Ag₅Cu₂Au (Amm2, No. 38) / GGA-PBEsol / cell volume per atom: 15.6 Å^3/atom
cubic LaTiO₃ (Pm3̄m, No. 221), pressure: 8 GPa / mBEEF / cell volume per atom: 11.7 Å^3/atom [expt.: LaTiO3 (Pm-3m) at ambient pressure: volume = 12.05 Å³/atom (diffraction)]
Mo₃Rh₂Cu₃ (R32, No. 155) / r2SCAN+rVV10 / cell volume per atom: 13.7 Å^3/atom
Sn₂ZrS₄Te₂ (P3̄m1, No. 164), pressure: 8 GPa / r2SCAN+rVV10 / cell volume per atom: 22.2 Å^3/atom
InGa₅Al₂As₈ (C2, No. 5) / r²SCAN / cell volume per atom: 23.4 Å^3/atom
TiSn₃S₆Se₂ (C2, No. 5), pressure: 1 GPa / PET-OMat-S (machine-learned potential) / cell volume per atom: 23.7 Å^3/atom
Ba₃MoO₆ (C2/m, No. 12) / r²SCAN / cell volume per atom: 16.9 Å^3/atom
Fe3CoNi4 (C2/m) / MACE-MPA-0 (machine-learned potential) / cell volume per atom: 11.3 Å^3/atom
Zn₅OTe₄ (I4̄, No. 82) / HSE / cell volume per atom: 24.5 Å^3/atom
Ni₇Ga₃ (C2/m, No. 12) / MACE-MPA-0 (machine-learned potential) / cell volume per atom: 11.6 Å^3/atom
CoAuCu₄Sn₆ (P3̄m1, No. 164) / SevenNet-l3i5 (machine-learned potential) / cell volume per atom: 19.5 Å^3/atom
Ca₃GeO₅ (P4̄3m, No. 215), ε_biax = -1.5% in the (001) plane / rigid-ion Morse (force field) / cell volume per atom: 14.7 Å^3/atom
Ga₅Al₂Sb₇ (I4̄m2, No. 119), -2.4% uniaxial strain parallel to [001] / GGA-PBEsol / cell volume per atom: 28.5 Å^3/atom
Hg₂Be₂SeTe₃ (P3m1, No. 156), ε_biax = +2.4% in the (101̄0) plane / PET-OMAD-S (machine-learned potential) / cell volume per atom: 27.3 Å^3/atom
C₁₀H₆N₂O₄ (P1̄, No. 2), pressure: 1.5 GPa / r2SCAN+D4 / cell volume per atom: 9.1 Å^3/atom [expt.: C10H6N2O4 (P-1) at ambient pressure: volume = 10.78 Å³/atom (diffraction)]
La4PdAg3 (Pmm2), +1.5% biaxial strain in the (001) plane / HSE / cell volume per atom: 28.8 Å^3/atom